PET-OMat-S (machine-learned potential) run on HfN3TiV (I4mm), (001) in-plane biaxial strain of +1.2% finished: elastic strain energy = 5.509 meV atom⁻¹, average in-plane stress (tensile positive) = 6.928 GPa
PET-MAD-S 1.6 (machine-learned potential) run on cubic perovskite CsF3Hg, (001) in-plane biaxial strain of +2% finished: V/N = 19.7 A^3/atom [experiment: unstrained CsF3Hg (Pm-3m): volume 19.09 Å³/atom (diffraction)]
PET-OMat-S (machine-learned potential) run on wurtzite SeZn finished: bulk modulus B = 56 GPa [experiment: SeZn (F-43m): bulk modulus 59.5 GPa]
SevenNet-0 (machine-learned potential) run on HfO4Ti (C2/m) finished: V/N = 13.1 A^3/atom